NbZr3C4 (No. 166)
functional: PBEsol
electronic density of states near the Fermi level (within about 0.4 eV): 0.249 states/eV per atom

beta-MoB2, Re-on-Mo substitution, with 12.5% rhenium
functional: PBE
electronic density of states near the Fermi level (within about 0.4 eV): 0.275 states/eV per atom

CoB (Pnma), Ni substituting for Co, 1 in 16
functional: PBEsol
length of lattice vector a: 5.125 Å
lattice constant b: 3.037 Å
unit-cell parameter c: 3.876 Å
average distance from the dopant site to its 7 nearest neighbors: 2.119 Å
relative change in volume per atom: 0.295 %

Ge2N2O (No. 36), (010) surface plane, film 5.8 angstroms in thickness
functional: PBEsol
calculated direct band gap: 1.396 eV

PdSe2 (No. 205), (010) surface plane, film 12.5 angstroms in thickness
functional: PW91
work function Φ: 4.99 eV
measured: PdSe2 (puckered pentagonal layered, Pbca): work function 4.88 eV (film, 20 layers, Kelvin probe force microscopy)

In2PO5 (No. 2), As-on-O substitution (site 1 of 5), on 1 of 20 sublattice sites
functional: PBE
total magnetization of the cell: 1 μB
largest single-site spin moment (m_max): 0.248 μB

GeSiO4 (No. 65)
functional: PBE+D3(BJ)
calculated largest energy gap near the Fermi level: 2.695 eV
calculated energy gap between occupied and unoccupied states: 2.695 eV

Sn2Ge7Si3 (No. 156), neutral vacancy on the Sn sublattice (next to 4 Ge), 36-atom supercell
functional: PBEsol
remark: doubtful: the moment doesn't fit the electron count, so bands are partly filled on this k-mesh
total magnetization of the cell: 0.664 μB
largest single-site spin moment (m_max): 0.155 μB